Computed values

Task: estimate the TM result for tetragonal RhIrFe4Si2 (P-4m2, no. 115).
Answer: magnetization M 1.23 μ_B/atom

Q: What does DFT-PBEsol give for hexagonal MnB2 (manganese diboride) (P6/mmm, no. 191) (remark: not the ground state)?
A: The DOS within ~0.2 eV of EF is 0.318 states/eV per atom, the average Fermi velocity is 4.913 10⁵ m/s, the spin polarisation in the vicinity of the Fermi level is -2.62 %, the shear modulus (VRH average) is 185.3 GPa, the isotropic Young's modulus in the Voigt–Reuss–Hill (VRH) scheme is 456.3 GPa and the stiffness matrix element C11 is 641.3 GPa.

Q: What does DFT-r2SCAN give for Nb2MoO8 (Cmm2) (+3% biaxial strain in the (001) plane)?
A: The hole eff. mass (directional harmonic avg.) is 2.444 m_e and the half-trace of the in-plane stress tensor (compression negative) is 13.37 GPa.

Q: What does rMS-RPBEl give for NbNi2Al3 (P4/mmm)?
A: The DOS within ~0.2 eV of EF is 0.409 states/eV per atom.

Q: What does SCAN give for PtMoSe4 (C2/m) (remark: doubtful: it includes the strain energy of another functional's geometry)?
A: The E_f is -0.32 eV/atom.

Task: estimate the HSE06+D3 result for WMo2S2Se4 (Cm) (-3.6% biaxial strain in the (001) plane).
Answer: theoretical smallest direct gap 1.918 eV, energy relative to the unstrained structure 23.07 meV per atom and half-trace of the in-plane stress tensor (compression negative) -5.789 GPa

Task: estimate the rev-vdW-DF2 result for CdI3 (C2).
Answer: theoretical smallest direct gap 1.961 eV

Task: estimate the SOGGA result for ScFeO3 (R-3c).
Answer: theoretical energy gap 0.00 eV

Q: What does rMGGAC give for tetragonal NiTa2O6 (nickel tantalate) (P-421m, no. 113)?
A: The magnetization M is 0.22 μ_B/atom.

Task: estimate the HSE06+D3 result for monoclinic Bi2Se3 (bismuth(III) selenide) (C2/m, no. 12).
Answer: theoretical smallest direct gap 1.071 eV
In the lab, Bi2Se3 (tetradymite, R-3m) shows a band gap of 0.27 eV (298 K).

Q: What does r2SCAN+SOC give for Hf2RuAl3 (P63/mmc) (+3.6% uniaxial strain along [11-20])?
A: The volume is 17.0 Å³/atom.

Q: What does DFT-PBEsol give for monoclinic TaBiBa2O6 (+2% axial strain in the [100] direction)?
A: The static k value is 81.7.

Q: What does DFT-PBEsol give for orthorhombic ordered Hf0.2Ti0.8N (Immm, no. 71) (+1% axial strain in the [010] direction)?
A: The DOS within ~0.2 eV of EF is 0.396 states/eV per atom, the energy relative to the unstrained structure is 1.781 meV per atom and the tension-positive uniaxial stress is 5.572 GPa.

Task: estimate the DFT (LDA) result for rhombohedral ordered Cd0.6Mg0.4Te (R3m, no. 160) (+1.6% (0001) biaxial strain).
Answer: hole eff. mass (directional harmonic avg.) 0.262 m_e

Q: What does PET-OMat-S (machine-learned potential) give for hexagonal ordered Lu2In0.5Ga0.5N (P-6m2, no. 187) (remark: without LO-TO splitting)?
A: The ω_max(Γ) is 371 cm-1.

Task: estimate the DFT-r2SCAN result for trigonal V7PdGe4 (P-3m1, no. 164) (with the lattice vectors of PdNi7Ge4).
Answer: DOS within ~0.4 eV of EF 0.834 states/eV per atom

Task: estimate the SCAN result for cubic HgAgF3 (Pm-3m, no. 221).
Answer: DOS within ~0.2 eV of EF 0.144 states/eV per atom

Task: estimate the WC result for L12 Ru3Nb (Pm-3m, no. 221) (-2.4% axial strain in the [110] direction).
Answer: DOS within ~0.2 eV of EF 1.136 states/eV per atom and average Fermi velocity 4.669 10⁵ m/s

Q: What does DFT-PBEsol give for rhombohedral Sn2Pt4MgSr (R-3m, no. 166) (+1.5% axial strain in the [0001] direction)?
A: The volume is 19.9 Å³/atom.

Task: estimate the HSE06+D3 result for C2H3P (Cmc21).
Answer: mass density 1.119 g/cc, average nearest-neighbor distance 1.227 Å, cell length c 9.089 Å and mean radius of the first coordination shell around the phosphorus site 1.538 Å

Q: What does DFT-r2SCAN give for tetragonal GaIn2PtZr4 (I4mm, no. 107)?
A: The E_f is -0.60 eV/atom.

Q: What does RPA@r2SCAN give for Al4W2Mo3 (P-3m1)?
A: The E_f is 0.07 eV/atom.

Q: What does DFT-PBEsol give for tetragonal Mn2UGe2 (I4/mmm, no. 139) (+2.4% (001) biaxial strain)?
A: The volume is 16.2 Å³/atom.
When unstrained Mn2UGe2 (I4/mmm) is measured, the volume is 17.12 Å³/atom (diffraction).

Task: estimate the DFT-PBEsol result for hexagonal Fe3Ge (↑↓↑↓ spin order).
Answer: maximum atom-resolved spin moment 1.775 Bohr magnetons
Experiment gives Fe3Ge (hexagonal kagome, Mn3Sn type, P63/mmc) an ordered moment of 2 μB (for Fe).